Within mBJ, Ga2PAs (Pmn21) (+2% biaxial strain in the (001) plane) (remark: doubtful) is found to have an electron effective mass of 0.34 m_e. Measurements on MoSe2 (R3m) find an optical gap of 1.54 eV (nanostructure, 1 layer, photoluminescence). 3R-molybdenum diselenide (+1% biaxial strain in the (0001) plane, other dimensions held) was studied in rev-vdW-DF2, where its calculated band gap equals 0.8 eV. Within MACE-MPA-0 (machine-learned potential), InPO4 (indium phosphate) (P3121, #152) is found to have a formation energy of -2.1 eV/atom. Ni3Pd2Co (Amm2, #38) was studied in PBE, where its volume equals 12 Å³/atom. Within r2SCAN, Ga4In2As5Sb (P3m1, #156) (remark: doubtful: the gap is so narrow that the bands may be crossed or inverted) is found to have a calculated smallest direct gap of 0.055 eV. Bi4Sb2Te9 (C2/m) (-3% uniaxial strain along [010]) was studied in LDA (remark: doubtful: the gap is so narrow that the bands may be crossed or inverted), where its calculated band gap equals 0.1 eV. Within PBE, NbRuO4 (Cmmm, #65) is found to have a density of states within about 0.2 eV of the Fermi level of 0.563 states/eV per atom, a spin polarisation near the Fermi level of -45.49 %, a shear modulus (Hill average) of 79.22 GPa, a Young's modulus (Hill average) of 213.0 GPa and a largest spin moment on one atom of 0.814 μB. Within SevenNet-0 (machine-learned potential), PtZnSb2 (P-3m1) is found to have a bulk modulus of 67 GPa.